DFT results

AlCu3Ni (space group No. 160) by PBEsol+DMFT → largest lasting moment of a d shell in the paramagnet 0.212 μB, largest instantaneous moment of a d shell 0.999 μB, mass enhancement of the quasiparticles 1.583
MoNb5Sn2 (space group No. 115), Nb-site vanadium (site 1 of 2), 20% V substitution by DFT-PBEsol → density of states within about 0.4 eV of the Fermi level 1.050 states/eV per atom
BiGeTe3 (space group No. 162), nanosheet, 4-layer by HSE06+D3(BJ) → calculated smallest direct gap 1.054 eV, hole mass (harmonic mean over directions) 0.797 m_e
OY (space group No. 166), neutral Y-site vacancy (14-fold site), supercell size: 28 atoms by r²SCAN+D3(BJ)-ATM → net spin moment of the cell 1 μB, largest spin moment on one atom 0.027 μB
Co2Ni8Pt(100) (space group No. 12), slab thickness = 12.3 Å by DFT-HSE06 → work function 3.97 eV
HfS8Zr3 (space group No. 10) by r²SCAN+D3(BJ) → mean spacing of the layers 5.852 Å
Bi2Cu2O4Te2Y (space group No. 139), neutral Cu-on-Te antisite defect, supercell size: 33 atoms by r²SCAN+D3(BJ) → mean outward shift of the defect site's first shell of neighbours -0.057 Å, largest shift of a host atom 0.122 Å
Ge2Si10H3, sheet, with Cl for the outermost H by DFT-PBEsol → ionization potential 5.59 eV
Ca3Mn2O7 (space group No. 36), O-site Cl (site 3 of 4), substituted fraction x = 1/28 by DFT (LDA) (remark: not the ground state) → calculated widest gap near the Fermi level 0.282 eV, calculated gap between filled and empty levels 0.000 eV [experiment: undoped Ca3Mn2O7 (Cmc21): band gap 1.29 eV (polycrystal, 295 K, diffuse reflectance)]
AsMoNi(10-10) (space group No. 189), slab thickness = 20.6 Å by DFT-HSE06 → work function 4.23 eV
CsTeTl (space group No. 156), Tl-site Zn, substituted fraction x = 1/9 by PET-OMat-S (machine-learned potential) → substitution energy 0.20 eV
Ge4Ni7Pd (space group No. 6), Ni-site Fe (site 2 of 7), substituted fraction x = 1/14 by SOGGA → substitution energy 0.46 eV